compound & symmetry & system & method & net magnetic moment [μB/atom] & measured \\
\hline
LiMg6MnO8 & P4/mmm & -1% biaxial strain in the (100) plane & GGA-PBEsol & 0.25 & - \\
monoclinic HfVO₄ & Pc & -1% equibiaxial strain in (001) & r²SCAN & 0.17 & - \\
rhombohedral NaTiNBr & R3m & - & AM05 & 0.24 & - \\
monoclinic InCoF₄ & P2₁/c & - & PBE+U & 0.00 & - \\
orthorhombic Bi₂Mn₄O₉ & Pbam & - & r²SCAN & 1.07 & - \\
C14 ScFe₂ & P6₃/mmc & -3% equibiaxial strain in (101̄0) & DFT-LDA & 0.83 & unstrained ScFe2 (P63/mmc): net moment = 0.967 μB/atom (at 4.2 K, by magnetometry) \\
AlBiFe2O6 & C2/m & on the lattice of ScBiFe2O6 & GGA-PBEsol & 0.30 & - \\
tetragonal MnFePt₂ & I4̄m2 & uniaxial ε_[001] = -1.5%, ε_⊥ = 0 & r2SCAN+rVV10 & 0.15 & - \\
orthorhombic Zr₁₁VO₂₄ & Pmm2 & (001) biaxial strain, ε_∥ = +3%, ε_⊥ = 0 & HSEsol & 0.03 & - \\
orthorhombic TiCoPt₂Al₂ & Amm2 & - & GGA-PBEsol & 0.00 & - \\
tetragonal Tl₂NiZrTe₄ & I4̄2m & - & revPBE & 0.21 & - \\
VIr2NbO8 & Pm & - & r²SCAN & 0.11 & - \\
Fe2CoNi & P4/mmm & -1.5% uniaxial strain along [100] & GGA-PBEsol & 1.75 & - \\
MnCo & Amm2 & - & r²SCAN & 0.00 & - \\
monoclinic NaLiV₂Se₄ & P2/m & +0.75% [001] uniaxial strain & GGA-PBEsol & 0.50 & - \\
tetragonal CrTaO₄ & I4₁md & - & LDA+U & 0.50 & - \\
cubic Ni₃Au & Fm3̄m & - & GGA-PBE & 0.39 & Ni0.75Au0.25 (alloy, Fm-3m): saturation moment per atom = 0.32 μB (quenched solid solution, from saturation magnetisation extrapolated to 0 K) \\
hexagonal MnRuAs & P6̄2m & -3% equibiaxial strain in (0001) & GGA-PBEsol & 1.22 & unstrained MnRuAs (P-62m): saturation moment per atom = 1.32 μB (powder, saturation magnetization) \\
tetragonal Ba₂FeNbO₆ & P4/mmm & collinear AFM, moments changing sign from one (100) plane to the next & HSE03 & 0.00 & - \\
cubic EuO & Fm3̄m & - & HSE & 3.50 & saturation moment per atom = 3.45 μB \\
orthorhombic Sc₃Fe₄Si₄ & Immm & - & GGA-PBE & 0.00 & - \\
triclinic Rb₄NiO₃ & P1̄ & - & PBE+U & 0.25 & - \\
Fe14CoNi & Cmmm & +2% biaxial strain in the (001) plane & GGA-PBE & 2.32 & - \\
cubic Fe₇Co & Im3̄m & - & GGA-PBE & 2.20 & - \\